First-principles data

sodium tetrachlorobismuthate (P-1) by r2SCAN meta-GGA -> total magnetic moment per atom 0.0 μ_B/atom
TlSc2C (P63/mmc) by r2SCAN meta-GGA -> energy relative to competing phases -3 meV per atom, electronic DOS g(EF) 0.24 per eV per atom
PdY2Te2 (P-4m2) by r2SCAN+rVV10 -> formation enthalpy -1.3 eV atom⁻¹
lanthanum dicarbide (Pa-3) by the learned potential PET-MAD, at its own relaxed structure and not DFT's -> volume V after geometry optimisation with a machine-learned force field 17.56 Å³ per atom, ML-potential energy of formation for structures optimised with the same potential -0.096 eV atom⁻¹, machine-learned force field energy above the hull of competing phases at MLFF-optimised geometries 230 meV per atom [experiment: LaC2 (I4/mmm): volume 16.95 Å³/atom (diffraction), formation enthalpy -17 kcal/mol (298 K)]